{"compound": "cubic perovskite CaF₃Rb", "method": "r2SCAN", "volume [Å³ per atom]": 17.6, "experiment": "volume 17.56 Å³/atom (diffraction)"}
{"compound": "RbZnSn3", "space_group": "Cmcm", "system": "(111) surface", "method": "r2SCAN", "surface energy [J/m²]": 0.40}